Calculated properties

MACE-MPA-0 (machine-learned potential) predicts that V₇Pt in No. 139 has an E_f of -0.2 eV per atom.
optB86b-vdW gives La₂O in No. 186 (remark: doubtful: it includes the strain energy of another functional's geometry) an E_f of -1.9 eV per atom.
PET-OMat-S (machine-learned potential) gives BePbCd2S4 in I-42m a maximum zone-centre vibrational frequency of the computational cell of 468.1 cm⁻¹.
MACE-MPA-0 (machine-learned potential) predicts that La₃P₂S in No. 164 has a G_Hill of 44.08 GPa, a Hill-averaged Young's modulus of 110.3 GPa, a second-order elastic constant C11 of 133.3 GPa, a second-order elastic constant C12 of 42.08 GPa, a second-order elastic constant C13 of 51.02 GPa and a second-order elastic constant C33 of 110.7 GPa.
DFT-PBEsol predicts that RuCo₂Al₃ in No. 123 has an incompressibility of 200 GPa.
DFT-r2SCAN gives ordered Hf₀.₅Ti₀.₅Mo₃ in No. 65 a cell volume per atom of 16 Å^3/atom.
DFT-HSE06 gives MnPt₈ in No. 139 (+6.75% [100]/[001] shear strain) a net magnetic moment μ of 0.8 μB per atom.
SG4 gives BiSBr in P3m1 (remark: doubtful: it includes the strain energy of another functional's geometry) an E_f of -0.6 eV per atom. As measured, BiSBr (Pnma) has a formation enthalpy of -168 kJ/mol (give or take 0.02, at 298 K, from decomposition pressures).
DFT-PBEsol predicts that CsSrCO₃F in No. 187 ((112̄0) plane strained biaxially by +0.75%) (remark: without LO-TO splitting) has a highest-frequency Γ mode without LO–TO splitting of 1434 cm⁻¹.
r2SCAN+SOC gives In2Al2AsSb3 in P-4m2 a cell volume per atom of 31 Å^3/atom.
HISS predicts that CaZnCN in No. 129 has an electronic density of states near the Fermi level (within about 0.2 eV) of 0.182 states/eV per atom.
DFT-PBEsol predicts that WMoRhAl₉ in No. 149 has a minimum optical phonon frequency ω_min at the Γ point (imaginary modes negative) of 109.4 cm⁻¹, a basal-plane ρ_e-ph at 300 K of 41.65 μΩ-cm, a phonon resistivity ρ_ph parallel to c at T = 300 K of 57.81 μΩ-cm, an electron-phonon coupling strength λ of 0.272 and an electron mean free path at 300 K of 8.287 nm.
DD-RSH-CAM predicts that NaRuF₆ in No. 149 has a maximum local spin moment of 2.127 μ_B.
WC predicts that Hf₂Ti₂P in No. 164 (remark: doubtful: it includes the strain energy of another functional's geometry) has an E_f of -0.3 eV per atom.
DFT-HSE06 predicts that BeHgS₂ in No. 26 has a theoretical band gap of 2.2 eV.
revTPSS predicts that La₂Cu₂SbP in No. 187 (fixed La₂Pt₂SbP cell) has an electronic density of states near the Fermi level (within about 0.2 eV) of 0.886 states/eV per atom.
EAM (force field) gives D019 WCo3 in P63/mmc (-3% biaxial strain in the (0001) plane) (remark: without LO-TO splitting) a highest-frequency Γ mode without LO–TO splitting of 329 cm⁻¹.
DFT-HSE06 gives NbPtSi2 in P4/nmm (on the lattice of NbNiSi2) a theoretical band gap of 0.0 eV.
DFT-r2SCAN predicts that Ag₂SbAlTe₄ in No. 82 has a unit-cell edge length a of 6.502 Å, a length of lattice vector c of 12.87 Å, a mass per unit volume of 5.342 g cm⁻³ and an average distance from each atom to its closest neighbor of 2.724 Å.
DFT-PBEsol predicts that Sr₃SSe₂ in No. 164 has an E_f of -2.1 eV per atom.
PET-OMat-S (machine-learned potential) predicts that ScTi₃Sb₂P₂ in No. 156 has an incompressibility of 104 GPa.
DFT-r2SCAN predicts that CsPN₂ in No. 227 has an electron effective mass m* of 0.39 m_0.
r2SCAN+SOC predicts that MgRhAgGa in No. 216 has an E_f of -0.4 eV per atom.
r2SCAN+SOC predicts that TaNbGe₂Si₂ in No. 38 has a cell volume per atom of 15 Å^3/atom.